DFT results

DFT-r2SCAN predicts that Ni1 P2 Zr2 [#194] has an ω_p (E ∥ a) of 2.4 eV and a ħω_p,c of 2.2 eV.
DFT-r2SCAN gives Al1 Ca3 Zn3 [#63] an ω_p (E ∥ a) of 4.4 eV, a Drude plasma frequency along b of 2.3 eV and a ħω_p,c of 3.5 eV.
DFT-r2SCAN gives Mo2 Nb2 W3 [#166] a plasma frequency ω_p of 6.6 eV, a root-mean-square Fermi velocity of 0.80 ×10⁶ m/s, a N_↑(E_F) + N_↓(E_F) of 0.43 per eV per atom, a total e–ph coupling constant of 0.23, a transport EPC parameter of 0.22 and an energy below which phonons contribute 50% of the transport coupling constant λ_tr of 22 meV.
DFT-r2SCAN gives Rh2ZnIn [P4/mmm] an ω_p (E ∥ a) of 5.6 eV and a ħω_p,c of 5.2 eV.
As measured, Pb (Fm-3m) has a plasma energy of 7.36 eV (from a Drude fit to permittivity) and an electron–phonon coupling constant of 1.55 (approximate). PBEsol+SOC predicts that Pb [Fm-3m] has a plasma frequency ω_p of 8.8 eV, a root-mean-square Fermi velocity of 1.30 ×10⁶ m/s, a N_↑(E_F) + N_↓(E_F) of 0.53 per eV per atom, a total e–ph coupling constant of 1.57, a transport EPC parameter of 1.44 and an energy below which phonons contribute 50% of the transport coupling constant λ_tr of 4.6 meV.
DFT-r2SCAN predicts that B4 La2 Rh5 [#69] has a plasma frequency ω_p of 2.7 eV, a root-mean-square Fermi velocity of 0.34 ×10⁶ m/s, an ω_log of 21 meV, an Allen–Dynes root-mean-square phonon frequency ω_2 of 32 meV, a λ⟨ω²⟩ of 350 meV² and a λ-weighted median phonon energy of 16 meV.
DFT-r2SCAN predicts that Ni4 P2 Tm1 [#136] has an ω_p (E ∥ a) of 2.4 eV and a ħω_p,c of 3.1 eV.
DFT-r2SCAN predicts that L12 scandium trialuminide has a plasma frequency ω_p of 5.9 eV, a root-mean-square Fermi velocity of 0.89 ×10⁶ m/s, a N_↑(E_F) + N_↓(E_F) of 0.29 per eV per atom, a total e–ph coupling constant of 0.20, a transport EPC parameter of 0.21 and an energy below which phonons contribute 50% of the transport coupling constant λ_tr of 32 meV.
DFT-PBEsol predicts that Co1 Ni5 [#65] has a Drude plasma energy ħω_p in the majority-spin channel of 5.3 eV, a N(E_F) for majority spin of 0.16 per eV per atom, an electron-phonon coupling strength in the majority-spin channel of 0.057, an electron–phonon transport coupling constant λ_tr for majority-spin carriers of 0.056, a Drude plasma energy ħω_p in the minority-spin channel of 3.3 eV and a Fermi-level DOS of minority-spin electrons of 1.12 per eV per atom.
DFT-r2SCAN gives Sc3Ni4Si4 [Immm] an ω_p (E ∥ a) of 3.4 eV, a Drude plasma frequency along b of 2.1 eV and a ħω_p,c of 2.8 eV.
DFT-r2SCAN gives Sr2Pd2In [C2/c] a plasma frequency ω_p of 2.6 eV, a root-mean-square Fermi velocity of 0.46 ×10⁶ m/s, an ω_log of 10 meV, an Allen–Dynes root-mean-square phonon frequency ω_2 of 12 meV, a λ⟨ω²⟩ of 23 meV² and a λ-weighted median phonon energy of 11 meV.
DFT-r2SCAN gives Hf1 N1 Ta1 [#129] a plasma frequency ω_p of 5.1 eV, a root-mean-square Fermi velocity of 0.57 ×10⁶ m/s, an ω_log of 19 meV, an Allen–Dynes root-mean-square phonon frequency ω_2 of 30 meV, a λ⟨ω²⟩ of 580 meV² and a λ-weighted median phonon energy of 15 meV.
DFT-r2SCAN gives half-Heusler MgCuSb [F-43m] a plasma frequency ω_p of 2.2 eV, a root-mean-square Fermi velocity of 0.58 ×10⁶ m/s, a N_↑(E_F) + N_↓(E_F) of 0.11 per eV per atom, a total e–ph coupling constant of 0.11, a transport EPC parameter of 0.11 and an energy below which phonons contribute 50% of the transport coupling constant λ_tr of 15 meV.
DFT-r2SCAN gives Au3 In1 Pd4 [#139] a plasma frequency ω_p of 4.5 eV, a root-mean-square Fermi velocity of 0.84 ×10⁶ m/s, a N_↑(E_F) + N_↓(E_F) of 0.18 per eV per atom, a total e–ph coupling constant of 0.08, a transport EPC parameter of 0.08 and an energy below which phonons contribute 50% of the transport coupling constant λ_tr of 12 meV.
PBEsol+SOC gives As2 Pt2 Sr1 Y1 [#194] a plasma frequency ω_p of 3.7 eV, a root-mean-square Fermi velocity of 0.57 ×10⁶ m/s, a N_↑(E_F) + N_↓(E_F) of 0.35 per eV per atom, a total e–ph coupling constant of 0.47, a transport EPC parameter of 0.45 and an energy below which phonons contribute 50% of the transport coupling constant λ_tr of 9.2 meV.
DFT-r2SCAN predicts that As1 Dy1 O1 Ru1 [#129] has an ω_p (E ∥ a) of 3.5 eV and a ħω_p,c of 0.41 eV.